Computed values

## Zr₄Lu (I4/m)
PET-OMat-S (machine-learned potential) results
remark: without LO-TO splitting
top zone-centre optical mode: 144 cm^-1

## Cd₄CsP₃ (P4/mmm)
DFT-r2SCAN results
remark: without LO-TO splitting
top zone-centre optical mode: 265 cm^-1

## Ir₇Nb (Fm3̄m)
DFT-PBEsol results
remark: without LO-TO splitting
top zone-centre optical mode: 200 cm^-1

## SiSn (P6₃mc), under biaxial strain of -0.5% in the (0001) plane
GFN1-xTB (tight binding) results
remark: without LO-TO splitting
top zone-centre optical mode: 364 cm^-1

## TaBiBa₂O₆ (C2/m), uniaxial strain ∥ [001]: +2%
DFT-r2SCAN results
remark: without LO-TO splitting
top zone-centre optical mode: 765 cm^-1

## AlGaP₂ (R3m), under biaxial strain of +1.5% in the (0001) plane, other dimensions fixed
PET-OMAD-S (machine-learned potential) results
remark: without LO-TO splitting
top zone-centre optical mode: 414 cm^-1

## PtS (P42/m)
SevenNet-l3i5 (machine-learned potential) results
remark: without LO-TO splitting
top zone-centre optical mode: 410 cm^-1

## Ba2SrO3 (P-3m1)
DFT (LDA) results
remark: without LO-TO splitting
top zone-centre optical mode: 420 cm^-1

## CdCaOSe (P6₃mc)
DFT-HSE06 results
remark: without LO-TO splitting
top zone-centre optical mode: 545 cm^-1

## Ga₂ZnMgSr (I4̄m2), under biaxial strain of +0.75% in the (110) plane
HISS results
remark: without LO-TO splitting
top zone-centre optical mode: 238 cm^-1

## MgCa₂S₃ (P3̄m1)
PET-MAD-S 1.6 (machine-learned potential) results
remark: without LO-TO splitting
top zone-centre optical mode: 352 cm^-1

## GaIn₂As₂Sb (Cm)
DFT-PBEsol results
remark: without LO-TO splitting
top zone-centre optical mode: 244 cm^-1

## Zn₃MgNa₂Rb₂As₄ (Fmm2), at 3 GPa
DFT-HSE06 results
remark: without LO-TO splitting
top zone-centre optical mode: 316 cm^-1

## BrF₃ (Cmc2₁)
rVV10 results
remark: without LO-TO splitting
top zone-centre optical mode: 572 cm^-1

## CrO₂ (Fm3̄m), constrained to the WO₂ lattice
DFT-HSE06 results
remark: without LO-TO splitting
top zone-centre optical mode: 523 cm^-1
lab value: unstrained CrO2 (P42/mnm): highest zone-centre phonon = 682 cm⁻¹ (polarized Raman spectroscopy)

## Pb₂TiBaO₆ (P4mm)
SevenNet-l3i5 (machine-learned potential) results
remark: without LO-TO splitting
top zone-centre optical mode: 798 cm^-1